Formula  Space group  Case  experiment  Theory  Result
Sr2CoTaO6  Fm-3m  -  -  WC  calculated direct band gap 0.608 eV
UCdO4  R-3m  -  -  DD-RSH-CAM  calculated direct band gap 4.750 eV
C16H11BrO  P2_1/c  -  -  HSE06+D3  calculated direct band gap 2.759 eV; directionally averaged hole effective mass (harmonic mean) 4.266 mₑ
RbNaSc2S4  P-6m2  -  -  HSE06  calculated direct band gap 3.600 eV
ZrSiC2  P6_3mc  -  -  r2SCAN  calculated direct band gap 0.998 eV
LuHI2  P6_3/mmc  uniaxial strain ∥ [11-20]: +0.8%  -  HLE17  calculated direct band gap 4.359 eV
C7H3ClN2O2  P-1  +0.75% biaxial strain in the (001) plane  -  r2SCAN+D3(BJ)  calculated direct band gap 2.922 eV
Mg2Hg2SSe3  R3m  +1.5% uniaxial strain along [1-100], other dimensions held  -  HSE06  calculated direct band gap 0.888 eV; elastic strain energy 1.173 meV/atom; tension-positive uniaxial stress 1.162 GPa
Li2BaSiO4  I-42m  -  -  DD-r2SCANH  calculated direct band gap 8.182 eV
Bi7O5F11  C2  -  band gap 4.05 eV (UV-vis diffuse reflectance)  HSE06  calculated direct band gap 5.250 eV
Tl2O  R-3m  +0.75% uniaxial strain along [11-20]  -  r2SCAN+D3(BJ)  calculated direct band gap 0.898 eV
β-Ga2Se3  Cc  uniaxial strain ∥ [010]: +0.5%  unstrained Ga2Se3 (β, Cc): band gap 1.98 eV (300 K, electrical)  WC  calculated direct band gap 1.052 eV